Sr2Au2PAs in P-6m2, (11-20) surface, 11.0 Å film by DFT-HSE06 => calculated direct gap Eg,dir 0.452 eV
hexagonal LaBr3, (0001) slab, 6.7 Å film by DFT-HSE06 => calculated direct gap Eg,dir 4.468 eV; vs observed: bulk LaBr3 (P63/m): optical gap = 5.4 eV (10 K, synchrotron luminescence excitation spectra)
BiTe2 in C2/m, two-dimensional crystal, 2 layers by HISS => calculated direct gap Eg,dir 1.461 eV, directionally averaged hole effective mass (harmonic mean) 0.191 m0
RaCd2P2 in P-3m1, (11-20) surface, 8.8 Å film by DFT-HSE06 => calculated direct gap Eg,dir 1.195 eV
Pb4GeTe5 in I4, (110) slab, 14.2 Å film by DFT-HSE06 => calculated direct gap Eg,dir 1.594 eV
NbSe2Cl2 in P-1 by r2SCAN+D3(BJ) => calculated direct gap Eg,dir 1.238 eV
GeI2 in P63mc, sheet, 4 layers by HSEsol => calculated direct gap Eg,dir 2.647 eV, directionally averaged hole effective mass (harmonic mean) 1.226 m0; vs observed: bulk GeI2 (P-3m1): band gap = 2.59 eV (optical measurement)
FrZnAs in P-6m2, (11-20) slab, 8.5 Å film by DFT-r2SCAN => calculated direct gap Eg,dir 1.387 eV
RaSr2F6 in I4/mmm by HSE12 => calculated direct gap Eg,dir 8.826 eV
BaZnOS in Pca21, (100) slab, 12.5 Å film by HSEsol (remark: doubtful: differences from other cells or methods may come from unequal k-meshes, smearings or other settings) => calculated direct gap Eg,dir 3.094 eV
BaAgP in P63/mmc by MGGAC => calculated direct gap Eg,dir 1.127 eV
Ra2Si in Fm-3m by DFT-HSE06 (remark: doubtful: the gap is so narrow that the bands may be crossed or inverted) => calculated direct gap Eg,dir 0.413 eV